{"compound": "1T-tin diselenide", "space_group": "No. 164", "method": "revPBE+D3(BJ)", "cell volume per atom [Å³/atom]": 25, "measured": "volume = 25.74 Å³/atom (diffraction)"}